First-principles data

According to r2SCAN meta-GGA, cubic perovskite CsMgF3 has a volume of 15 Å³/atom.
At the HSE06 hybrid DFT level, AgCuZnGeSe4 (space group No. 82) shows a volume of 24 Å³/atom.
At the r2SCAN meta-GGA level, Ti6Rh3Pd4GeAs6 (space group No. 146) shows a volume of 18 Å³/atom.
According to r2SCAN meta-GGA, BeHfO3 (space group Pnma) has a volume of 9 Å³/atom.
At the r2SCAN+rVV10 level, B3ON2F (space group No. 9) shows a volume of 10 Å³/atom.
At the r2SCAN meta-GGA level, D024 TiPd3 (space group No. 194) shows a volume of 15 Å³/atom. In the lab, TiPd3 (Pm-3m) shows a volume of 13.94 Å³/atom (diffraction).
At the r2SCAN meta-GGA level, Zr5Mo2Ge2C6 (space group No. 194) shows a volume of 14 Å³/atom.
According to r2SCAN meta-GGA, MoSb2O8 (space group P-1) has a volume of 15 Å³/atom.
According to HSE06 hybrid DFT, GeWO4 (space group No. 65) has a volume of 10 Å³/atom.
According to r2SCAN meta-GGA, Ta4Pt3Te6S8 (space group No. 147) has a volume of 24 Å³/atom.
At the r2SCAN meta-GGA level, CsCo4As12 (space group Im-3) shows a volume of 17 Å³/atom.
At the r2SCAN meta-GGA level, HfGeBi (space group No. 129) shows a volume of 22 Å³/atom.
At the r2SCAN meta-GGA level, nickel germanide (Ni5Ge3) (space group No. 166) shows a volume of 13 Å³/atom.
At the r2SCAN+rVV10 level, potassium aluminum telluride (KAlTe2) (space group No. 140) shows a volume of 32 Å³/atom.
At the r2SCAN meta-GGA level, RbMg6AlGe3O13(OH)F (space group P-1) shows a volume of 12 Å³/atom.
At the r2SCAN meta-GGA level, Ba3C12O2 (space group P-3m1) shows a volume of 14 Å³/atom.